Calculated properties

* LaBr2F [P63/mmc]: HSE06 theoretical least direct gap 4.94 eV
* wolframite-type MgWO4 [P2/c]: PBE theoretical least direct gap 3.41 eV; vs measured: band gap 4.95 eV (77 K, excitation threshold of thermally stimulated luminescence)
* CuTiF₆ [P1̄, no. 2]: HSE06 theoretical least direct gap 4.59 eV
* cubic Na3PSe4 [I-43m]: HSE06 theoretical least direct gap 2.01 eV